Zn2BeS2Te (P3m1) by M06-HF → calculated bandgap energy 6.45 eV
Ga3Ru2 (I4/mmm), under uniaxial strain of +1.5% in the [100] direction by HISS → calculated bandgap energy 0.00 eV
ordered In2.5Ga0.5S4 (I-4) by HISS → volume per atom 23.1 Å³/atom
AlB4N5 (R3m), at 10 GPa by r2SCAN → lowest optical-branch frequency at the BZ center (negative for an imaginary mode) 181.4 cm^-1, lattice thermal conductivity (κxx + κyy + κzz)/3 at 300 K 233.3 W/m-K, κL perpendicular to c at 300 K 304.3 W/m-K, average κL at 300 K (isotopically pure) 289.6 W/m-K
BiLi6KO6 (R-3m) by AM05 → volume per atom 11.0 Å³/atom [experimental value: volume = 10.65 Å³/atom (293 K, diffraction)]
IBr3 (P-1) by LDA → calculated bandgap energy 0.63 eV
InMnGaF6 (P312), +3% biaxial strain in the (0001) plane by PBEsol0 → calculated bandgap energy 5.03 eV
ordered PbSnSeTe0.5S0.5 (Cm), under uniaxial strain of -1.6% in the [010] direction by r2SCAN (remark: doubtful: the cells may differ in a second way, such as a distortion that only some of them made, so their differences needn't come from the stated change) → lowest optical-branch frequency at the BZ center (negative for an imaginary mode) 25.63 cm^-1
ordered In0.75Al0.25P0.5As0.5 (P3m1), under uniaxial strain of -1.5% in the [1-100] direction by HSE06 → lattice parameter along the a axis 4.116 angstrom, unit-cell edge length c 13.74 angstrom, mass per unit volume 4.756 g/cm^3, mean nearest-neighbour distance 2.523 angstrom, shortest bond length from P to its first coordination sphere 2.467 angstrom, first-shell P bond distance (max.) 2.572 angstrom
Ga5NAs4 (Imm2) by HSE06 → average DOS within approximately ±0.2 eV of the Fermi level 0.007 states/eV per atom
IrNaS2 (R-3m) by HISS+SOC → calculated bandgap energy 2.87 eV
PbSbO2I (Cmcm) by HSE06 → calculated bandgap energy 2.54 eV [experimental value: PbSbO2I (alloy, I4/mmm): band gap = 2.48 eV (UV/Vis diffuse reflectance)]